Computed values

Formula, Symmetry, System, Theory, Heat of formation [eV atom⁻¹], observed
Pt4AlSi, P4/mmm, -, DFT-PBEsol, -0.79, -
Cs4CdSb2, P6_3/mmc, -, DFT-PBE, -0.42, -
NiCrSe2, P-3m1, -, DFT (r2SCAN), -0.53, -
Mg2Si, Pnma, -, LAK, -0.04, Mg2Si (Fm-3m): formation enthalpy = -67 kJ/mol
NaLi2Sb, Fm-3m, -, DFT (r2SCAN), -0.70, -
Ba3Al2P4, C2/c, -, DFT (r2SCAN), -1.18, -
Ta6C3O, R-3m, -, r2SCAN+rVV10, -1.02, -
K2SiF6, P-3m1, -, hybrid DFT (HSE06), -3.28, K2SiF6 (Fm-3m): formation enthalpy = -2956 kJ/mol (298 K)
Ba8Co6Nb2O23, P-3m1, -, r2SCAN+U, -2.40, -
CsCuSe3, C2/c, -, DFT (r2SCAN), -0.51, -
CsRbTe, Pnma, -, DFT (r2SCAN), -1.19, -
Tl4ZrO4, Pnnm, nonmagnetic calculation, r2SCAN+rVV10, -1.68, -
NaU3O8, P-62m, -, r2SCAN+rVV10, -3.36, -
AcSeBr, P2_1/c, -, r2SCAN+rVV10, -2.36, -
Ba4Co2Ti2O11, I4/mmm, -, DFT (r2SCAN), -2.71, -
NiMn(HF2)2F2, P21/c, -, r2SCAN+U, -2.19, -
TlAg3S2, P-3m1, -, HSEsol, -0.13, "TlAg3S2 (phase not stated): formation enthalpy = -128.4 kJ/mol (298 K, EMF)"
Gd3FeAl5, P-3m1, -, DFT (r2SCAN), -0.46, -
Y2CH2, P-3m1, -, DFT-PBE, -0.55, -
PdICl, Pca2_1, -, r2SCAN+rVV10, -0.46, -
MgRhB, P-62m, -, DFT-PBE, -0.33, -
RbVCl6, F-43m, -, DFT (r2SCAN), -1.48, -
Ba3O(CO4), C2/m, -, DFT (r2SCAN), -2.54, -
Sc2Ni2Sn, P4/mbm, -, DFT (r2SCAN), -0.59, -